Computed values

crystal & symmetry & case & method & remark & result & experimental value \\
\hline
Fe$_3$CoMn$_2$ & P4/mmm & at 10 GPa & r²SCAN & doubtful & total magnetic moment per atom 0.68 μB per atom & - \\
Cu2SiO3 & Cmc21 & +0.8% biaxial strain in the (100) plane & PET-MAD-S 1.6+D3(BJ) (machine-learned potential) & without LO-TO splitting & ω$_{max}$(Γ) 1155 cm-1 & - \\
LaHgHfAs$_3$ & P2$_1$/m & - & optB86b-vdW & - & calculated E$_g$ 0.00 eV & - \\
TaNb$_3$Pt & Cmmm & - & r²SCAN+D3(BJ) & - & formation energy per atom -0.25 eV atom⁻¹ & - \\
K$_2$Na$_2$Cu$_4$TeSe$_3$ & Cm & - & HSE06 & - & ω$_{max}$(Γ) of the simulation cell 221.2 cm-1; energy relative to the composition-weighted average of KNaCu$_2$Te$_2$ and KNaCu$_2$Se$_2$ in their P$\bar{3}$m1 forms 10.13 meV/atom & - \\
PbCd3Se3Te & Pmm2 & +3% biaxial strain in the (010) plane & r²SCAN+rVV10 & - & E(ε) − E(0) 8.747 meV/atom; avg. in-plane stress (+ = tension) 1.505 GPa & - \\
rhombohedral RbK₂Ag₃Sb₂ & R-3m & - & GGA-PBEsol & - & minimum optical phonon frequency ω$_{min}$ at the Γ point (imaginary modes negative) 50.70 cm-1 & - \\
Mg2Sc2MoWO8 & C2/m & -1.5% uniaxial strain along [010] & vdW-DF2 & not the ground state; doubtful: the run may have ended in a false, metastable or unconverged electronic or spin state & maximum site-projected spin moment 0.059 Bohr magnetons & - \\
W$_2$O$_2$I$_7$Br & P1 & - & HISS+SOC & - & calculated E$_g$ 0.21 eV & - \\
Mg3Zn5S5Se3 & P3m1 & - & r²SCAN & without LO-TO splitting & ω$_{max}$(Γ) 414 cm-1 & - \\
Nb$_2$W$_3$Al & R$\bar{3}$m & on the lattice of Nb2V3Al & GGA-PBEsol & - & basal-plane ρ$_e$-ph at 300 K 13.08 μΩ cm; phonon resistivity ρ$_{ph}$ parallel to c at T = 300 K 14.16 μΩ cm; electron-phonon coupling strength λ 0.295; average distance an electron travels between collisions at 300 K 9.013 nm & - \\
Sr$_2$AgZn & Amm2 & - & GGA-PBEsol & - & formation energy per atom -0.23 eV atom⁻¹ & - \\
Ac1 Al1 Li2 S1 Se1 Te2 & Cm, monoclinic & - & r²SCAN & - & m$_e$* 0.69 m_0 & - \\
SnPtS3Te & P3m1 & - & r²SCAN+rVV10 & - & formation energy per atom -0.35 eV atom⁻¹ & - \\
rutile MoO$_2$ & P4$_2$/mnm & - & r²SCAN & - & volume 11.4 Å³ per atom & volume = 11.02 Å³/atom (diffraction) \\
WPd$_2$ & Immm & - & r²SCAN+rVV10+SOC & - & volume 14.7 Å³ per atom & - \\
Y5SbP4 & Immm & - & MACE-MPA-0 (machine-learned potential) & - & formation energy per atom -1.51 eV atom⁻¹ & - \\
ordered Mg$_{0.75}$Zn$_{0.25}$Se & I$\bar{4}$2m & - & GGA-PBEsol & - & Debye temperature derived from elastic moduli 245.3 K & - \\
Ba$_2$HfSe$_4$ & I4/mmm & - & OFR2 & - & reciprocal of the direction-averaged inverse hole effective mass 0.764 m_0 & - \\
In5GaP2Bi4 & C2 & - & r²SCAN & - & formation energy per atom -0.12 eV atom⁻¹ & - \\
V$_4$AuC$_2$P & P$\bar{6}$m2 & - & HSE06 & - & N(E) within ~0.2 eV of E$_F$ 0.496 states/eV per atom & - \\
Ba$_2$Mn$_4$Pb$_3$Ge & Amm2 & - & r²SCAN & not the ground state & total magnetic moment per atom 1.62 μB per atom & - \\
AgCu$_2$GaS$_4$ & I$\bar{4}$2m & - & r²SCAN & - & N(E) within ~0.2 eV of E$_F$ 0.696 states/eV per atom & - \\
SeOF$_2$ & P2$_1$/m & - & vdW-DF3-opt1 & - & minimum optical phonon frequency ω$_{min}$ at the Γ point (imaginary modes negative) 56.83 cm-1 & - \\
Y$_2$LuRu$_2$In & I4/mmm & - & PET-MAD-S 1.6 (machine-learned potential) & - & formation energy per atom -0.52 eV atom⁻¹ & - \\
ZnIn2SnO6 & R-3 & - & r²SCAN & - & m$_e$* 0.21 m_0 & - \\
YLaAl$_2$Si$_2$ & P$\bar{3}$m1 & on the lattice of CaLaAl2Si2 & r²SCAN & - & ρ(300 K) 28.8 μΩ cm & - \\
Si2Ge3 & R3m & - & r²SCAN & without LO-TO splitting & ω$_{max}$(Γ) 474 cm-1 & - \\
Ti2N2S & I4/mmm & - & PET-OMAD-S (machine-learned potential) & without LO-TO splitting & ω$_{max}$(Γ) 640 cm-1 & - \\
ordered SrSe$_{2.5}$S$_{0.5}$ & P1 & - & LDA & doubtful: it includes the strain energy of another functional's geometry & formation energy per atom -0.98 eV atom⁻¹ & - \\
Ti$_5$MoCo$_4$ & P4/mmm & - & r²SCAN & - & volume 13.4 Å³ per atom & - \\
Cu$_2$HgBr$_2$I$_2$ & P1 & - & r²SCAN & without LO-TO splitting & ω$_{max}$(Γ) 155 cm-1 & - \\